According to DFT-r2SCAN, Zr3GaN (zirconium gallium nitride) (space group Cmcm) has a volume of 17 Å³/atom.
According to PET-OMAD-S (machine-learned potential), fluorite-type copper dialuminide has a volume of 16 Å³/atom. Experiment gives CuAl2 (I4/mcm) a volume of 14.96 Å³/atom (diffraction).
At the DFT-r2SCAN level, Pb2Si5Ge5 (space group Pm) (1 + 1 superlattice) shows a volume of 24 Å³/atom.
At the PET-MAD-S 1.6+D3(BJ) (machine-learned potential) level, RbZnAs (rubidium zinc arsenide) (space group P6_3/mmc) shows a volume of 28 Å³/atom.
According to HISS, Sc4Hf2TlIn (space group P4/mmm) (1 + 1 superlattice) has a volume of 23 Å³/atom.
At the DFT-HSE06 level, B2 PdCu (space group Pm-3m) shows a volume of 14 Å³/atom. In experiments on it, the volume is 13.34 Å³/atom (diffraction).
According to SCAN+rVV10, Ir2SnPb intermetallic (space group P-6m2) has a volume of 20 Å³/atom.
According to EAM (force field), FeCo2Pt2Pd3 intermetallic (space group I4mm) (1 + 1 superlattice) has a volume of 14 Å³/atom.
At the DFT-PBEsol level, AlGa (space group C2/m) (2 + 2 superlattice) (remark: doubtful: it relaxed to a cell whose proportions differ from the given one's by over 8%) shows a volume of 17 Å³/atom.
At the DFT-r2SCAN level, Ni2ZnHgGa2 intermetallic (space group Pmmm) (1 + 1 superlattice) shows a volume of 16 Å³/atom.
At the DFT-r2SCAN level, Zr4CoPt intermetallic (space group I422) shows a volume of 19 Å³/atom.
At the DFT-r2SCAN level, SnPbTe2 (tin lead telluride) (space group P4/mmm) (1 + 1 superlattice) shows a volume of 34 Å³/atom.
According to Stillinger-Weber (force field), CdHgSe2 (space group P-4m2) (2 + 2 superlattice) has a volume of 28 Å³/atom.
At the PET-MAD-S 1.6 (machine-learned potential) level, zinc-blende CdSe (space group F-43m) shows a volume of 29 Å³/atom. In the lab, CdSe (P63mc) shows a volume of 28.05 Å³/atom (diffraction).
At the DFT-HSE06 level, ZnSnGePAs (space group P1) shows a volume of 22 Å³/atom.
According to MACE-MPA-0 (machine-learned potential), YInCO (space group P6_3mc) has a volume of 16 Å³/atom.
According to DFT-r2SCAN, Cu6InSn intermetallic (space group P4/mmm) (1 + 1 superlattice) has a volume of 14 Å³/atom.
At the DFT-r2SCAN level, TaCoCu2 intermetallic (space group Pmmn) shows a volume of 13 Å³/atom.
At the DFT-r2SCAN level, Nb2CoIrSi2 (space group P-4m2) (2 + 2 superlattice) shows a volume of 16 Å³/atom.
At the HSE03 level, Hf2CTe (space group R3m) shows a volume of 17 Å³/atom.
According to DFT-PBEsol, YLu intermetallic (space group P-3m1) (4 + 4 superlattice) has a volume of 29 Å³/atom.
According to EAM (force field), FeCoNiPt intermetallic (space group Pm) (2 + 2 superlattice) has a volume of 12 Å³/atom.
According to DFT-r2SCAN, Fe3Pd2Pt2Ni (space group P4/nmm) (2 + 2 superlattice) has a volume of 14 Å³/atom.
At the SevenNet-0 (machine-learned potential) level, NaCuMnTeSe (space group P3m1) (1 + 1 superlattice) shows a volume of 24 Å³/atom.